Within rVV10, ordered Ta3Te1.5S0.5 (Amm2) (-3% uniaxial strain along [010], other dimensions held) (remark: doubtful) is found to have an energy relative to the unstrained cell of 14.10 meV/atom.
CdCN2 (R-3m) (+0.5% biaxial strain in the (0001) plane) was studied in PBEsol (remark: without LO-TO splitting), where its highest zone-center phonon equals 2012 cm⁻¹.
Within HSE06, ordered Mg0.25Cd0.5Hg0.25S (Pm) (+2.4% uniaxial strain along [001]) is found to have a calculated smallest direct gap of 2.066 eV.
CaSrOTe (P63mc) was studied in SevenNet-l3i5 (machine-learned potential) (remark: without LO-TO splitting), where its highest zone-center phonon equals 547 cm⁻¹.
the indium gallium aluminum phosphide In4GaAlP6 (P3m1) was studied in PET-OMAD-S+D3(BJ) (machine-learned potential) (remark: without LO-TO splitting), where its highest zone-center phonon equals 439 cm⁻¹.
Sr2AgMg (P4/mmm) was studied in SG4, where its lowest optical phonon at the zone centre (negative if imaginary) equals 72.36 cm⁻¹.
the lithium strontium nitride LiSrN (P42/mmc) was studied in PBEsol (remark: without LO-TO splitting), where its highest zone-center phonon equals 620 cm⁻¹.
the gallium aluminum arsenide GaAl5As6 (C222) was studied in M08-HX, where its calculated smallest direct gap equals 3.962 eV.
Within MACE-MPA-0 (machine-learned potential), NaSbTi2O6 (C2/m) is found to have a formation energy of -2.52 eV per atom.
Within PBEsol+D3(BJ), AlPSe3 (C2/m) (remark: doubtful: it includes the strain energy of another functional's geometry) is found to have a formation energy of -0.28 eV per atom.
Within CHGNet 0.3.0 (machine-learned potential), the Nb-Pt compound NbPt2 (Immm) (+3% uniaxial strain along [010], other dimensions held) (remark: doubtful: it relaxed to a cell whose proportions differ from the given one's by over 8%) is found to have an energy relative to the unstrained cell of 11.47 meV/atom and a uniaxial stress, positive in tension of 6.724 GPa.
Within AM05, the titanium niobium nitride Ti3NbN4 (Pmm2) is found to have a magnetic moment of 0.01 μB per atom.
Within PBEsol, the Y-Sc-Ag compound YSc3Ag4 (Im-3m) is found to have a density of states within about 0.4 eV of the Fermi level of 0.969 states/eV per atom, a shear modulus (Hill average) of 32.22 GPa, a Young's modulus (Hill average) of 85.99 GPa, a highest zone-centre vibration of the computed cell of 195.6 cm⁻¹, an energy of mixing from YAg and ScAg in the Pm-3m structure of 17.92 meV/atom and a Poisson's ratio (Hill average) of 0.334.
Within PBEsol, the Nb-Au-Al compound NbAuAl (P-6m2) (on the lattice of HfAuAl) is found to have a lowest optical phonon at the zone centre (negative if imaginary) of 74.65 cm⁻¹.
GeBi2Te4 (R-3m) (-0.75% uniaxial strain along [1-100]) was studied in rVV10, where its volume equals 33.8 Å³ per atom. Measurements on unstrained GeBi2Te4 (R-3m) find a volume of 29.61 Å³/atom (diffraction).
the Ir-Rh-Zn-Ga compound IrRhZnGa (F-43m) was studied in MACE-MPA-0 (machine-learned potential), where its longitudinal speed of sound in a polycrystal equals 4.877 km/s, its transverse speed of sound in a polycrystal equals 2.522 km/s and its elastic Debye temperature equals 349.5 K.
Within PBEsol+D3(BJ), Ga2CuAsS2 (I-4m2) (+2% uniaxial strain along [100]) is found to have a volume of 19.6 Å³ per atom.
2H-GaS (+3.6% shear strain between [1-100] and [0001]) was studied in HSE06+D3 (remark: without LO-TO splitting), where its highest zone-center phonon equals 370 cm⁻¹. Experimentally, unstrained GaS (β, P63/mmc) has a highest zone-centre phonon of 360.7 cm⁻¹ (298 K, A1g mode, Raman).
Cs3KH4O4 (P1) was studied in HSE06, where its calculated band gap equals 5.28 eV.
Within BEEF-vdW, Mo3ZrS6Te2 (P3m1) is found to have a calculated band gap of 0.00 eV.
Within HSE06, Hf2Si (I4/mcm) is found to have a lowest optical phonon at the zone centre (negative if imaginary) of 103.4 cm⁻¹.
ordered TiTaSe0.75S0.25 (I4mm) was studied in LDA (remark: doubtful: it includes the strain energy of another functional's geometry), where its formation energy equals -0.85 eV per atom.
Within r2SCAN, ordered Sc0.4In0.4Ga0.2N (R-3m) is found to have a density of 6.653 g/cm³, a mean distance to the nearest neighbour of 2.243 Å, a lattice constant a of 3.208 Å, a lattice constant c of 38.60 Å and a mean distance from the Ga site to its 6 nearest neighbours of 2.193 Å.
Within r2SCAN, the Mo-Cr-Mn compound Mo2CrMn3 (R-3m) (remark: without LO-TO splitting) is found to have a highest zone-center phonon of 334 cm⁻¹.
the In-Ga-Bi compound InGa5Bi6 (P3m1) (-3% biaxial strain in the (0001) plane, other dimensions held) was studied in r2SCAN, where its mean distance to the nearest neighbour equals 2.715 Å, its shortest distance from Bi to its first shell of neighbours equals 2.701 Å and its longest distance from Bi to its first shell of neighbours equals 2.867 Å.
the Sr-Mg-Sc-Pt compound SrMgScPt2 (I-4m2) was studied in PBEsol (remark: without LO-TO splitting), where its highest zone-center phonon equals 305 cm⁻¹.
LuHfTaO6 (P42nm) was studied in r2SCAN+D3(BJ)-ATM, where its formation energy equals -3.59 eV per atom.
Fr2GeCl4 (I4/mmm) was studied in r2SCAN+SOC, where its electron effective mass equals 0.26 electron masses.
Within PET-MAD-S 1.6 (machine-learned potential), the calcium tin oxide Ca2SnO4 (Pbam) (+3% biaxial strain in the (001) plane, other dimensions held) (remark: without LO-TO splitting) is found to have a highest zone-center phonon of 575 cm⁻¹.
Within PBEsol, MgGeN2 (R-3m) is found to have a hole mass (harmonic mean over directions) of 0.694 m_e, a shear modulus (Hill average) of 152.4 GPa, a Young's modulus (Hill average) of 363.8 GPa, an elastic constant C11 of 454.2 GPa and an elastic constant C12 of 114.2 GPa.
Within PBEsol, Si5C3Ge2 (I-4m2) (+1.6% biaxial strain in the (001) plane, other dimensions held) is found to have a calculated band gap of 0.00 eV.
Hf2AsTe2 (C2/m) was studied in r2SCAN, where its density of states within about 0.4 eV of the Fermi level equals 0.303 states/eV per atom.